Computed values

C2CuN3 (#63), (010) plane strained biaxially by +1%
functional: rVV10
remark: doubtful: it relaxed to a cell whose proportions differ from the given one's by over 8%
volume: 13.5 Å³/atom

HfO4Zn2 (#55)
functional: r2SCAN
volume: 11.7 Å³/atom

Al3InP3Sb (#156)
functional: HSE06
volume: 23.8 Å³/atom

MoNb7Ta4 (#139)
functional: r2SCAN
volume: 17.8 Å³/atom

Te (#148)
functional: LDA
remark: doubtful: it relaxed to a cell whose proportions differ from the given one's by over 8%
volume: 32.1 Å³/atom
lab value: Te (P3121): volume 34.00 Å³/atom (diffraction)

BCl2O3RbZn2 (#155)
functional: PBEsol
volume: 21.4 Å³/atom

HfN3RuTi (#107)
functional: SG4
volume: 10.2 Å³/atom

ordered HgSe0.5Te0.5 (#160), (11-20) plane strained biaxially by +1.5%
functional: HSE06
volume: 32.9 Å³/atom

ordered Sn1.5Si1.5Pb (#38), under an applied pressure of 3 GPa
functional: LDA
volume: 27.8 Å³/atom

AlGa3P3Sb (#8)
functional: PBEsol
volume: 22.1 Å³/atom

BaLuO6I (P312), +3% biaxial strain in the (0001) plane
functional: HSE06
volume: 17.0 Å³/atom

B4Hf3 (#71)
functional: PET-OMAD-S (machine-learned potential)
volume: 11.4 Å³/atom

TiAg2 (P6/mmm)
functional: BEEF-vdW
volume: 17.8 Å³/atom

Cs3SeTaTe3 (#160)
functional: PBEsol
volume: 44.9 Å³/atom

GaN4Sb3 (#156)
functional: LDA
volume: 15.3 Å³/atom

Ag2C4KN4Na (#10), under an applied pressure of 6 GPa
functional: HSE06
volume: 15.5 Å³/atom